DFT results

NaAg2GaCl6 in R3
functional: PBEsol
shear modulus (Hill average): 8.97 GPa
Young's modulus (Hill average): 24.80 GPa
elastic constant C11: 55.37 GPa
elastic constant C12: 36.86 GPa
elastic constant C13: 25.68 GPa

As$_{2}$S$_{2}$Se in R-3m, No. 166, (0001) in-plane biaxial strain of -0.75%
functional: r²SCAN+D3(BJ)
volume: 20.9 Å³ per atom

anti-rutile Ti$_{2}$N
functional: rSCAN
remark: doubtful: it includes the strain energy of another functional's geometry
energy of formation: -1.50 eV per atom
experiment: formation enthalpy -397.4 kJ/mol (handbook value quoted as experimental)

Pb$_{4}$HgS$_{5}$ in R-3m, No. 166
functional: PBEsol
energy of formation: -0.44 eV per atom

In$_{2}$Al$_{3}$As$_{4}$Sb in Imm2, No. 44
functional: optB88-vdW
volume: 27.5 Å³ per atom

CsMg$_{3}$CdP$_{3}$ in Pmm2, No. 25
functional: r²SCAN+D3(BJ)
hole mass (harmonic mean over directions): 1.389 m_e

Al$_{3}$BNP$_{3}$ in Cm, No. 8
functional: LDA
remark: doubtful: it includes the strain energy of another functional's geometry
energy of formation: -0.49 eV per atom

orthorhombic tridymite (SiO$_{2}$) in C222$_{1}$, No. 20, under uniaxial strain of +1% in the [100] direction
functional: HSE06
calculated smallest direct gap: 7.379 eV
experiment: unstrained SiO2 (P42/mnm): optical gap 8.75 eV (single crystal, 290 K, optical absorption threshold)

UBiTe in P4/nmm
functional: PET-OMat-S (machine-learned potential)
volume: 30.0 Å³ per atom

MgZnSe$_{2}$ in R3m, No. 160
functional: mTASK
mean electron mass: 0.22 electron masses

Ni$_{3}$Al$_{5}$ in Cmmm, No. 65
functional: SevenNet-0 (machine-learned potential)
energy of formation: -0.46 eV per atom

Ca$_{2}$Ag$_{2}$PbSn$_{3}$ in Cm, No. 8, P = 0.5 GPa
functional: SOGGA
density of states within about 0.2 eV of the Fermi level: 0.345 states/eV per atom

LaY$_{3}$Zn$_{3}$Ga in R-3m, No. 166, R-3m-type order, 25% pairs of dissimilar atoms
functional: SevenNet-0 (machine-learned potential)
volume: 23.9 Å³ per atom

Mg$_{4}$ZrScFe$_{2}$Rh$_{8}$ in I4/mmm, No. 139
functional: r²SCAN
net moment: 0.53 μB per atom

Ga$_{4}$AlInN$_{6}$ in Cmmm, No. 65, under uniaxial strain of -1.6% in the [001] direction
functional: HISS
volume: 9.5 Å³ per atom

Zr$_{3}$S$_{4}$Te$_{2}$ in P3m1, No. 156, P = 3 GPa
functional: MS0
density of states within about 0.2 eV of the Fermi level: 0.239 states/eV per atom

Li2Ge4O9 in Pca21
functional: r²SCAN
energy of formation: -1.93 eV per atom

EuCu in P6$_{3}$/mmc, No. 194
functional: r²SCAN
energy of formation: -0.14 eV per atom

La3RuSi in Pm-3m
functional: PET-OMAD-S (machine-learned potential)
energy of formation: -0.14 eV per atom

WAu$_{4}$ in I4/m, No. 87
functional: HSE06
remark: doubtful: it includes the strain energy of another functional's geometry
energy of formation: 0.52 eV per atom

V$_{9}$W$_{4}$ in R-3m, No. 166
functional: HSE06
density of states within about 0.4 eV of the Fermi level: 0.432 states/eV per atom
spin polarisation near the Fermi level: 11.14 %
largest spin moment on one atom: 0.737 μB

SnGeSTe in Pm, No. 6, under uniaxial strain of +3% in the [010] direction
functional: TM
hole mass (harmonic mean over directions): 0.238 m_e

InSe2 in P-3m1
functional: PBEsol
bulk modulus: 63 GPa

Al$_{4}$N$_{2}$AsSb in Pmm2, No. 25, (100) in-plane biaxial strain of +1%
functional: r²SCAN-L
calculated band gap: 0.00 eV